Simulation summary

Task: estimate the r²SCAN result for Sc₂SnO₂ (#139).
Answer: calculated band gap 0.00 eV

Task: estimate the r2SCAN+rVV10 result for La₅TcSn₂ (#62).
Answer: calculated band gap 0.00 eV

Task: estimate the HSE06 result for Bi₅CuS₈ (#5).
Answer: calculated band gap 0.75 eV

Task: estimate the HSE06 result for Ba₂UO₂(PO₄)₂ (#12).
Answer: calculated band gap 4.25 eV

Task: estimate the r²SCAN result for LaIr₂P (#63).
Answer: calculated band gap 0.00 eV

Q: What does DD-RSH-CAM with spin-orbit coupling give for MgZn₃O₄ (#221)?
A: The calculated band gap is 4.39 eV.
Experimentally, Mg0.25Zn0.75O (alloy, wurtzite, P63mc) has a band gap of 3.8 eV (film, 300 K, optical absorption).

Task: estimate the GW (G0W0@r2SCAN) result for Zr₅Ti₇O₂₄ (#7) (start: r²SCAN).
Answer: calculated band gap 5.04 eV

Task: estimate the HSE06 result for Ba₂CoO₄ (#62).
Answer: calculated band gap 3.20 eV

Q: What does HSE06 give for NaNb₃O₈ (#14)?
A: The calculated band gap is 4.63 eV.

Q: What does HSE06 give for Mg3(BO3)(OH)3 (P63/m)?
A: The calculated band gap is 5.35 eV.

Q: What does r2SCAN+U give for Zn₂FeTi₂AsP₆O₂₄ (#146)?
A: The calculated band gap is 2.21 eV.

Task: estimate the HSE06 result for Ca₄In₂O (#141).
Answer: calculated band gap 0.00 eV

Q: What does DD-RSH-CAM with spin-orbit coupling give for stannite Cu₂BeSnS₄?
A: The calculated band gap is 1.53 eV.

Q: What does HSE06 give for NdMnO4 (I41/amd) (remark: 4f levels left out)?
A: The calculated band gap is 3.22 eV.

Task: estimate the r²SCAN result for LaPt₇ (#225) (no spin).
Answer: calculated band gap 0.00 eV

Q: What does GW (G0W0@r2SCAN) give for C₂H₄B₂O₂ (#15)?
A: The calculated band gap is 6.76 eV.

Task: estimate the HSE06 result for Ca₈HfTi₇O₂₄ (#87).
Answer: calculated band gap 3.99 eV

Task: estimate the HSE06 result for CsGaP (#71).
Answer: calculated band gap 0.26 eV

Task: estimate the HSE06 result for Bi₁₂FeTa₃O₂₈ (#1).
Answer: calculated band gap 1.11 eV

Q: What does HSE06 give for K₂AgP (#63)?
A: The calculated band gap is 1.83 eV.

Task: estimate the HSE06 result for Mo₁₁FeSi₂₄ (#5).
Answer: calculated band gap 0.42 eV

Task: estimate the HSE06 result for Lu₇Y₈CuO₁₆(O₂)₈ (#1).
Answer: calculated band gap 1.68 eV

Q: What does HSE06 give for BaRu₂B₂ (#139)?
A: The calculated band gap is 0.00 eV.

Task: estimate the HSE06 result for Y₂TeSe₂ (#62).
Answer: calculated band gap 0.97 eV